LaNi2PC (Cmcm) by HSE06 -> volume 14.0 A^3/atom
wurtzite AlAs (P63mc) by GAM -> volume 24.0 A^3/atom [observed: AlAs (F-43m): volume 22.67 Å³/atom (diffraction)]
TiCu2Ga (F-43m) by PBEsol -> volume 13.2 A^3/atom
Si2Ge3C (Imm2) by MACE-MPA-0 (machine-learned potential) -> volume 17.7 A^3/atom
elpasolite cesium sodium indium chloride by PBEsol -> volume 28.9 A^3/atom
ZrAu5Sb (P4/mmm) by r2SCAN+SOC -> volume 20.3 A^3/atom
ZnSiSe3 (R-3) by rev-vdW-DF2 -> volume 21.8 A^3/atom
Na2PbHgCl6 (R3), -1.5% uniaxial strain along [1-100] by r2SCAN -> volume 26.9 A^3/atom
Ba3SrZn2As2Sb2 (Pm) by MACE-MPA-0 (machine-learned potential) -> volume 35.0 A^3/atom
ordered SrGa1.5Al2.5 (P-4m2) by GAM -> volume 20.6 A^3/atom
BaSr2CaPd (P4/mmm) by MS-PBEl -> volume 45.7 A^3/atom
2H-niobium(IV) selenide, +1.5% biaxial strain in the (0001) plane by r2SCAN+D3(BJ) -> volume 22.8 A^3/atom [observed: unstrained NbSe2 (P63/mmc): volume 21.44 Å³/atom (diffraction)]